DFT results

According to LDA (VWN), AuSn<sub>2</sub> (Pnnm) (+3% isotropic strain within the (010) plane) has a calculated E<sub>gap</sub> of 0.00 eV. Experiment gives unstrained AuSn2 (Pbca) a band gap of 0 eV (a metal, no gap).
According to PBEsol, BaCuO4 (P-1) has a bulk modulus B of 54 GPa.
At the PBEsol level, MgSn<sub>2</sub>HgSe<sub>4</sub> (P2/m) shows a Debye temperature from elastic constants of 198.8 K.
At the r2SCAN level, Ba2AgAsO6 (I4/m) shows a V/N of 13.7 Å³/atom.
According to MS1, GaSnSb (P-3m1) has an electronic DOS in a window of about ±0.2 eV centered on the Fermi energy of 0.034 states/eV per atom.
According to evGW@r2SCAN, Sr2ZnSe2F2 (P-4m2) has a calculated minimum vertical band gap of 4.234 eV.
According to PBEsol, ScHf<sub>4</sub>Ti (Amm2) (+2.4% isotropic strain within the (100) plane) has an electronic DOS in a window of about ±0.2 eV centered on the Fermi energy of 0.740 states/eV per atom, an energy difference ΔE with respect to the unstrained lattice of 14.10 meV/atom and a mean in-plane stress (negative in compression) of 4.333 GPa.
According to PBEsol, Ti<sub>2</sub>AlN MAX phase (-1% [1-100] uniaxial strain) has a lowest zone-centre optic mode frequency (negative when imaginary) of 105.7 cm^-1.
At the r2SCAN level, K2SeI4 (I4/mmm) (+3.38% shear strain between [001] and [110]) shows a lowest zone-centre optic mode frequency (negative when imaginary) of 30.39 cm^-1, a relative permittivity ε<sub>r</sub> (electronic contribution, averaged over directions) of 4.077 and a static refractive index n(0) averaged over directions of 2.019.
At the HSE06 level, Cs<sub>2</sub>SnHgBr<sub>6</sub> (R-3) (+1.2% isotropic strain within the (0001) plane) shows a calculated E<sub>gap</sub> of 0.88 eV.
According to rVV10, lead iodide (Cmc2<sub>1</sub>) has a frequency of the highest optical mode at Γ in the computed cell of 121.8 cm^-1.
According to r2SCAN, Hg4MgS5 (R-3m) has a lowest zone-centre optic mode frequency (negative when imaginary) of -160.8 cm^-1.
At the PBEsol level, γ-silicon nitride (+3% equibiaxial strain in (111), other strain components zero) (remark: without LO-TO splitting) shows a highest optical phonon frequency at Γ of 882 cm^-1. Measurements on unstrained Si3N4 (P63/m) find a highest zone-centre phonon of 1047 cm⁻¹ (Raman).
According to HSE06, wakefieldite (yttrium orthovanadate) (+1.5% [001] uniaxial strain, lateral dimensions fixed) has a calculated minimum vertical band gap of 4.386 eV. Measurements on unstrained YVO4 (I41/amd) find a band gap of 3.8 eV.
At the PBEsol on HSE06 bands + spin-orbit coupling level, zinc-blende beryllium sulfide (F-43m) (-1.5% isotropic strain within the (110) plane) shows a 300 K electron mobility averaged over x, y and z of 637.6 cm2/V·s, a mean electron mobility in the plane of strain at 300 K of 531.9 cm2/V·s, an electron mobility μ<sub>⊥</sub> (perpendicular to the strained plane, T = 300 K) of 849.2 cm2/V·s, a directionally averaged hole mobility at 300 K of 204.8 cm2/V·s, a hole mobility at 300 K averaged over directions in the strained plane of 266.8 cm2/V·s and a mobility of holes along the normal to the strained plane at T = 300 K of 80.91 cm2/V·s.
According to B3PW91, ordered AlP<sub>0.75</sub>Sb<sub>0.25</sub> (Amm2) (-1.2% [100] uniaxial strain) has a calculated E<sub>gap</sub> of 1.29 eV.
At the PBEsol level, L12 Fe<sub>3</sub>Ge (-1.6% isotropic strain within the (001) plane) shows a lowest zone-centre optic mode frequency (negative when imaginary) of 173.2 cm^-1.
According to vdW-DF3-opt1, rocksaline MgMoN<sub>2</sub> (+4.5% isotropic strain within the (10-10) plane) has an energy difference ΔE with respect to the unstrained lattice of 61.93 meV/atom and a mean in-plane stress (negative in compression) of 21.28 GPa.
At the PET-OMat-S (machine-learned potential) level, Mo3W (Pm-3n) shows a V/N of 16.1 Å³/atom.
At the vdW-DF2 level, RbKPdBrCl<sub>3</sub> (Pm) (remark: doubtful) shows a hole eff. mass (directional harmonic avg.) of 3.644 m_0.
At the HSE06+D3(BJ) level, Zr<sub>2</sub>Pt<sub>2</sub>Se<sub>7</sub>Te (P3m1) (+0.5% [1-100] uniaxial strain) shows a V/N of 22.2 Å³/atom.
At the rVV10 level, W2MoS6 (Cm) (+1.2% biaxial strain in the (001) plane) shows an energy difference ΔE with respect to the unstrained lattice of 2.256 meV/atom and a mean in-plane stress (negative in compression) of 1.572 GPa.
At the LDA level, B<sub>4</sub>P<sub>3</sub>Sb (P3m1) shows a calculated E<sub>gap</sub> of 0.00 eV.
According to PET-MAD-S 1.6 (machine-learned potential), Ti<sub>7</sub>Ir (Pm-3) has a lowest zone-centre optic mode frequency (negative when imaginary) of 104.7 cm^-1.